Computed values

## orthorhombic SrAu2Ga2 intermetallic in Cmme, No. 67, aluminum dopant on a gallium site (Al_Ga) (5-fold site), 1 in 12
GAM results
remark: doubtful: it includes the strain energy of another functional's geometry
substitutional energy: 0.56 eV

## tetragonal CaAg2Zn2 intermetallic in I4/mmm, No. 139, neutral missing calcium atom (v_Ca), 25-atom cell, from the pure elements
DFT-r2SCAN results
E_form: 2.83 eV

## tetragonal NiAu3 intermetallic in P4/mmm, No. 123, neutral interstitial carbon (C_i), 32-atom cell, Au-rich
AM05 results
remark: doubtful: it includes the strain energy of another functional's geometry
E_form: 1.09 eV

## ZnHgSe2 in Cm
vdW-DF2 results
G_H: 13.85 GPa
VRH Young's modulus: 37.06 GPa
max. Γ phonon freq. (computed cell): 175.4 cm⁻¹
alloy formation enthalpy from the P63mc parent compounds ZnSe and HgSe: 21.84 meV per atom
Poisson's ratio (Hill): 0.338
longitudinal acoustic velocity (polycrystalline average): 3.092 km/s

## orthorhombic TaRh intermetallic in Pmma, No. 51, (001) face, 9.6 Å film
DFT-PBEsol results
mean density of states in a window of roughly ±0.4 eV centred on E_F: 0.953 states/eV per atom

## orthorhombic Ag3AsS4 in Pmn2_1, No. 31, ruthenium dopant on a silver site (Ru_Ag) (site 2 of 2), 1 in 12
AK13 results
calculated electronic gap between occupied and empty levels: 0.000 eV

## orthorhombic Mg3ZnGa4 intermetallic in Immm, No. 71
MACE-MPA-0 (machine-learned potential) results
G_H: 13.84 GPa
VRH Young's modulus: 37.63 GPa
Poisson's ratio (Hill): 0.360
longitudinal acoustic velocity (polycrystalline average): 3.749 km/s
isotropic aggregate V_S: 1.755 km/s
θ_D from elastic constants: 219.4 K

## ThNI, bromine dopant on an iodine site (Br_I) in a sheet, 25% Br
TASK results
conduction band minimum below the vacuum level: 2.43 eV

## trigonal tantalum niobium carbide (Ta2NbC3) in P-3m1, No. 164
DFT-PBEsol results
mean density of states in a window of roughly ±0.4 eV centred on E_F: 0.310 states/eV per atom

## hexagonal YCuIn intermetallic in P-62m, No. 189
optB88-vdW results
calculated energy band gap: 0.00 eV

## rhombohedral Cs5CuBi2 intermetallic in R-3m, No. 166
PET-OMat-S (machine-learned potential) results
E_form: -0.28 eV/atom

## cubic Nb3Zn intermetallic in Pm-3n, No. 223, mercury dopant on a zinc site (Hg_Zn), 1 in 8
DFT-r2SCAN results
mean density of states in a window of roughly ±0.4 eV centred on E_F: 1.163 states/eV per atom

## orthorhombic Ta4W3Ru intermetallic in Pmmm, No. 47, neutral missing tungsten atom (v_W) (site 2 of 2), 32-atom cell, from the pure elements
DFT-HSE06 results
remark: doubtful: it includes the strain energy of another functional's geometry
E_form: 3.23 eV

## monoclinic Ta3NbV intermetallic in C2/m, No. 12, tungsten dopant on a tantalum site (W_Ta) (next to 2 Nb, 8 Ta and 4 V), 16.7% W
DFT (LDA) results
mean density of states in a window of roughly ±0.4 eV centred on E_F: 1.312 states/eV per atom

## cubic ZrCd3 intermetallic in Pm-3m, No. 221
DFT-PBEsol results
volume per atom: 20.4 Å³/atom
measured: ZrCd3 (P4/mmm): volume = 20.99 Å³/atom (diffraction)

## monoclinic YCu6Ga6 intermetallic in C2/m, No. 12, zinc dopant on a gallium site (Zn_Ga) (site 3 of 3), 1 in 12
SG4 results
remark: doubtful: it includes the strain energy of another functional's geometry
substitutional energy: 0.23 eV